## monoclinic ordered Ba0.75Sr0.25Ir in Pm, monoclinic
BEEF-vdW results
volume: 30.9 Å³/atom

## CoPtCu in P4mm
EAM (force field) results
volume: 12.3 Å³/atom

## monoclinic ordered In0.5Al0.5P0.5Sb0.5 in Cm, monoclinic
PET-OMAD-S (machine-learned potential) results
volume: 26.8 Å³/atom

## CuIn3 in P21/m
DFT (r2SCAN) results
volume: 21.6 Å³/atom

## Mg3ScAlSiO8 in Cm
rigid-ion Morse (force field) results
volume: 10.6 Å³/atom

## monoclinic Sn4TiS9Se in Cm, monoclinic
r2SCAN+rVV10 results
volume: 22.8 Å³/atom

## monoclinic Sn2Tl3AlLa3 in Cm, monoclinic
TM results
volume: 28.5 Å³/atom

## tetragonal ordered In0.5Al0.25Ga0.25Ag3 in I4/mmm, tetragonal
MS-PBEl results
volume: 17.4 Å³/atom

## orthorhombic Ag3Pd5 in Cmmm, orthorhombic
DFT (PBEsol) results
volume: 15.3 Å³/atom

## orthorhombic HgZn2S3 in Cmc21, orthorhombic
hybrid DFT (HSE06) results
volume: 21.7 Å³/atom

## AlGa3S6 in Cm
DFT (PBEsol) results
volume: 24.1 Å³/atom

## trigonal BiKS2 in P-3m1, trigonal
DFT (PBEsol) results
volume: 26.8 Å³/atom
expt.: BiKS2 (R-3m): volume = 27.18 Å³/atom (293 K, diffraction)